DFT results

According to LDA, SrPbHf2O6 (space group P4/nbm) has a formation energy of -3.44 eV/atom.
According to r2SCAN, MgCd5S6 (space group P3m1) has a lowest optical phonon at the zone centre (negative if imaginary) of 27.01 cm⁻¹.
At the r2SCAN level, Li2PNO2 (space group Cmc21) (+3% biaxial strain in the (010) plane) shows a volume of 9.9 Å³/atom.
At the PBEsol level, CoCuSi4 (space group R-3m) (+1.5% biaxial strain in the (0001) plane) shows a volume of 13.7 Å³/atom.
According to rev-vdW-DF2, ScGeBi3S7 (space group P3m1) has an electron effective mass of 0.24 m_e.
At the PBE level, 4H-SiC (P63mc starting geometry (form 2)) (remark: doubtful: it includes the strain energy of another functional's geometry) shows an energy relative to the P3m1 structure of -0.16 meV/atom.
According to PET-MAD-S 1.6 (machine-learned potential), ScNbSi2 (space group Pmn21) (+1.2% biaxial strain in the (010) plane) has a lowest optical phonon at the zone centre (negative if imaginary) of 138.9 cm⁻¹.
At the LDA level, CdHgSeTe (space group R3m) shows a volume of 30.6 Å³/atom.
At the PBEsol+D3 level, wurtzite AlN (space group P63mc) (ε_[0001] = +0.8%, uniaxial) shows a hole mass (harmonic mean over directions) of 0.651 m_e, an energy relative to the unstrained cell of 0.679 meV/atom and a uniaxial stress, positive in tension of 2.589 GPa.
According to PET-MAD-S 1.6 (machine-learned potential), Ag2I3 (space group R-3c) has a volume of 32.3 Å³/atom.
According to PET-OMat-S+D3(BJ) (machine-learned potential), ordered In0.25Ga0.75N (space group Amm2) has a volume of 12.5 Å³/atom.
According to PBEsol, AlCuAgPt (space group Pmmm) has a bulk modulus of 171 GPa.
According to PET-MAD-S 1.6 (machine-learned potential), ordered AlAs0.5Sb0.5 (space group P4/mmm) (at the lattice parameters of Al2PSb) has a shear modulus (Hill average) of 39.22 GPa, a Young's modulus (Hill average) of 102.7 GPa, an elastic constant C11 of 141.0 GPa, an elastic constant C12 of 86.21 GPa, an elastic constant C13 of 41.72 GPa and an elastic constant C33 of 183.9 GPa.
At the PBEsol level, rutile SnO2 (space group P42/mnm) (+2% biaxial strain in the (001) plane) shows a lattice constant a of 4.866 Å, a lattice constant c of 3.171 Å, a density of 6.666 g/cm³, a mean distance to the nearest neighbour of 2.071 Å, a shortest distance from O to its first shell of neighbours of 2.071 Å and a longest distance from O to its first shell of neighbours of 2.109 Å. As measured, unstrained SnO2 (P42/mnm) has a = 4.72, c = 3.18 Å (powder, room-temperature XRD) and a density of 7 g/cm³ (288 to 298 K).
At the PBEsol level, TaPbO3Se (space group Amm2) (at the lattice parameters of PbRuO3Se) shows a density of states within about 0.2 eV of the Fermi level of 0.647 states/eV per atom.
According to HSE06@PBE, ordered In0.5Al1.5O3 (space group Cm) has a computed band gap of 5.04 eV.